First-principles data

GGA-PBEsol run on U2Pt2Sn (space group P4/mbm) finished: cell volume per atom = 21 Å³ per atom
MACE-MPA-0 (machine-learned potential) run on UReB3 (space group P63/mmc), +1.6% uniaxial strain along [11-20] finished: cell volume per atom = 12 Å³ per atom [expt.: unstrained UReB3 (P63/mmc): volume 11.40 Å³/atom (diffraction)]
PBEsol+DMFT run on Mn6NiAs2 (space group P-62m) finished: largest paramagnetic-state d-shell local moment at long times = 3.045 μB, maximum instantaneous local moment of a d shell = 3.318 μB
GGA-PBEsol run on Sb₃AlN₂As₂ (space group No. 156) finished: cell volume per atom = 22 Å³ per atom
HSE06 hybrid DFT run on Sn₂C (space group No. 225) finished: average DOS within approximately ±0.2 eV of the Fermi level = 0.195 states/eV per atom, mean Fermi velocity ⟨vF⟩ = 9.548 10⁵ m/s
GFN1-xTB (tight binding) run on 8H-SiC, shear strain of +3.6% between the [112̄0] and [11̄00] directions finished: calculated minimum vertical band gap = 2.775 eV [expt.: unstrained SiC (cubic, F-43m): smallest direct gap 6.0 eV (300 K)]
r2SCAN meta-GGA run on LaCo2P (space group Cmmm), spins ferromagnetic finished: net magnetic moment μ = 0.2 μ_B/atom
r2SCAN meta-GGA run on CaPb₃Ge₂O₈ (space group No. 5), +1% [010] uniaxial strain, lateral dimensions fixed finished: calculated minimum vertical band gap = 3.379 eV
r2SCAN meta-GGA run on AuAg₂In₄ (space group No. 12) finished: average DOS within approximately ±0.2 eV of the Fermi level = 0.388 states/eV per atom
HSE06 hybrid DFT run on AgCd₂AlSe₄ (space group No. 8), +1.5% uniaxial strain parallel to [100] finished: lattice parameter a = 15.70 Å, cell length b = 4.167 Å, length of lattice vector c = 7.442 Å, crystal density = 5.172 g/cc, average nearest-neighbour interatomic distance = 2.504 Å, distance from cadmium to the closest atom in its first coordination shell = 2.579 Å
r2SCAN meta-GGA run on Y2Pt10In3Ga (space group Amm2), on the lattice of Y2Pt10Al3Ga finished: average nearest-neighbour interatomic distance = 2.715 Å, mean distance between the indium site and the 12 closest atoms = 2.785 Å
rev-vdW-DF2 run on GePTe₃ (space group No. 148) finished: formation energy from the elements = 0.1 eV per atom
MACE-MPA-0 (machine-learned potential) run on Ru2Co3PtAl2 (space group Pmmm) finished: bulk modulus B = 191 GPa
N12 run on In₂MnZnF₆ (space group No. 225), -3% [110] uniaxial strain, lateral dimensions fixed finished: calculated bandgap = 1.7 eV
optPBE-vdW run on Ga₄Al₄Sb₅As₃ (space group No. 156), -2.25% equibiaxial strain in (112̄0), other strain components zero finished: ΔE vs. the undeformed cell = 11.69 meV/atom, ⟨σ∥⟩ (tension positive) = -3.087 GPa
PBE0@PBE run on SrCaHf₂O₆ (space group No. 123) finished: calculated bandgap = 6.3 eV
GGA-PBEsol run on LiVIrAl (space group No. 216) finished: lowest optical-branch frequency at the BZ center (negative for an imaginary mode) = 213.9 cm⁻¹
GGA-PBEsol run on Cd3Hg2ZnTe6 (space group P3m1), +1.6% biaxial strain in the (0001) plane finished: ΔE vs. the undeformed cell = 3.751 meV/atom, ⟨σ∥⟩ (tension positive) = 1.177 GPa
GGA-PBEsol run on TaZrW₂C₃ (space group No. 160) finished: average DOS within approximately ±0.2 eV of the Fermi level = 0.426 states/eV per atom
r2SCAN meta-GGA run on HfPd₂In (space group No. 123), -1.5% uniaxial strain parallel to [100] finished: length of lattice vector c = 6.418 Å, crystal density = 11.64 g/cc, average nearest-neighbour interatomic distance = 2.827 Å, distance from indium to the closest atom in its first coordination shell = 2.943 Å, longest center-to-vertex distance in the In coordination polyhedron = 3.393 Å, average lateral strain = 0.615 %
HSE06+D3 run on SeO3 (space group Ama2) finished: calculated bandgap = 4.0 eV
GGA-PBEsol run on Hf4GaSe8 (space group F-43m) finished: calculated bandgap = 0.0 eV
DFT-LDA run on Mn2HgGa (space group P4/mmm) finished: calculated bandgap = 0.0 eV
r2SCAN meta-GGA run on RuPdPt6Ge4 (space group Pm) finished: average DOS within approximately ±0.4 eV of the Fermi level = 0.296 states/eV per atom
r2SCAN meta-GGA run on HgZnSSe (space group P2/m), on the lattice of CdZnSSe finished: average nearest-neighbour interatomic distance = 2.685 Å, mean distance between the mercury site and the 6 closest atoms = 2.703 Å
SCAN0 run on CB4Cl6O (space group R3m) finished: calculated minimum vertical band gap = 6.510 eV
HSE06+D3(BJ) run on C₂H₇ClN₄O₅ (space group No. 14), P = 2 GPa (remark: without LO-TO splitting) finished: ω_max(Γ) = 3697 cm⁻¹
B3PW91 run on MoS₂ (space group No. 187) finished: optical absorption threshold at 10 per micron = 2.664 eV, reflectivity at 589 nm = 32.73 %, real refractive index (589 nm) = 3.675, real refractive index (193 nm) = 2.706, optical constant k at λ = 193 nm = 2.318 [expt.: MoS2 (molybdenite, P63/mmc): refractive index 4.7 (at 589.3 nm)]
GGA-PBEsol run on SiO₂ (space group No. 14), (100) in-plane biaxial strain of -2.25% (remark: without LO-TO splitting) finished: ω_max(Γ) = 1243 cm⁻¹ [expt.: unstrained SiO2 (P42/mnm): highest zone-centre phonon 966.2 cm⁻¹ (Raman)]
HSE06 hybrid DFT run on Mo₃VSe₃Te₅ (space group No. 156) finished: largest local magnetic moment (spin contribution) = 1.394 μB
r2SCAN meta-GGA run on Cr₇Al (space group No. 139) (remark: doubtful: the cells may be in different spin or electronic states, so their differences needn't come from the stated change) finished: c33 = 388.9 GPa, c44 = 112.0 GPa
HSE06 hybrid DFT run on Ca₂CdPBi (space group No. 36), -0.75% uniaxial strain parallel to [100] finished: calculated minimum vertical band gap = 0.792 eV, ΔE vs. the undeformed cell = 0.452 meV/atom, axial stress under uniaxial loading (tensile positive) = -0.638 GPa